Simulation summary

| Compound | Symmetry | System | Functional | Vacuum work function [eV] | observed |
|---|---|---|---|---|---|
| tetragonal YInN₂ | P4/mmm | (110)-oriented surface, film 7.2 angstroms in thickness | DFT-PBEsol | 3.84 | - |
| 3R-NbSe₂ | - | atomically thin sheet, layer count 1 | DFT (LDA) | 5.77 | NbSe2 (P63/mmc): work function 5.9 eV |